DFT results

r²SCAN+D3(BJ) predicts that InSeS in P21/c (remark: doubtful: it includes the strain energy of another functional's geometry) has a formation energy of -0.55 eV/atom.

BLYP predicts that ordered Na1.5Rb0.5AgBi in Pm has a formation energy of -0.36 eV/atom.

r²SCAN+D3(BJ) gives Ag3Ga3S3Te2Se in P31m a volume of 24.1 Å³/atom.

HSE gives Pb4GeSe3Te2 in R3m a lowest optical phonon at the zone centre (negative if imaginary) of -82.62 cm⁻¹.

HSE predicts that AuSnSb in F-43m (remark: doubtful) has a density of states within about 0.4 eV of the Fermi level of 0.253 states/eV per atom.

HSE gives MgPt2In in I4/mmm a density of states within about 0.2 eV of the Fermi level of 0.194 states/eV per atom and a mean Fermi velocity of 12.56 10⁵ m/s.

SevenNet-0 (machine-learned potential) gives TaRe3 in P4/nmm an elastic constant C44 of 34.11 GPa, a Poisson's ratio (Hill average) of 0.469, a longitudinal speed of sound in a polycrystal of 4.139 km/s, a transverse speed of sound in a polycrystal of 1.006 km/s and an elastic Debye temperature of 136.5 K.

r²SCAN gives ordered KMgSb0.5P0.5 in P4mm ((1,1) superlattice) a formation energy of -0.74 eV/atom.

GGA-PBEsol predicts that Ni6Au3ZnCu2 in C2/m has a density of states within about 0.4 eV of the Fermi level of 1.159 states/eV per atom, a spin polarisation near the Fermi level of -31.99 %, a shear modulus (Hill average) of 63.95 GPa, a Young's modulus (Hill average) of 172.8 GPa, a highest zone-centre vibration of the computed cell of 251.9 cm⁻¹ and a largest spin moment on one atom of 0.346 μB.

r²SCAN+D3(BJ)-ATM predicts that MgSc2O4 in Imma has a mean electron effective mass of 1.03 m_e.

r²SCAN gives RuCu5 in Cmmm a density of 9.730 g/cm³, a mean distance to the nearest neighbour of 2.525 Å, a lattice constant a of 3.681 Å, a lattice constant b of 10.63 Å, a lattice constant c of 3.652 Å and a mean distance from the Cu site to its 12 nearest neighbours of 2.562 Å.

r²SCAN predicts that CoSn2 (cobalt distannide) in Fm-3m has a lattice constant a of 6.141 Å, a density of 8.502 g/cm³, a mean distance to the nearest neighbour of 2.659 Å, a shortest distance from Sn to its first shell of neighbours of 2.659 Å and a longest distance from Sn to its first shell of neighbours of 2.659 Å.

HSE predicts that ordered Sn0.25Si0.25Ge0.5 in P-4m2 (at p = 2 GPa) has a calculated smallest direct gap of 0.869 eV.

TM gives Ti2Te in P63/mmc a density of states within about 0.2 eV of the Fermi level of 0.609 states/eV per atom.

GGA-PBEsol predicts that Fr2CsCuF6 in Fm-3m has a calculated band gap of 1.00 eV.

WC predicts that WN2 (tungsten dinitride) in P-6m2 (+1.2% (10-10) biaxial strain) has a volume of 9.7 Å³/atom. Experiment gives unstrained WN2 (R-3m) a volume of 13.18 Å³/atom (diffraction).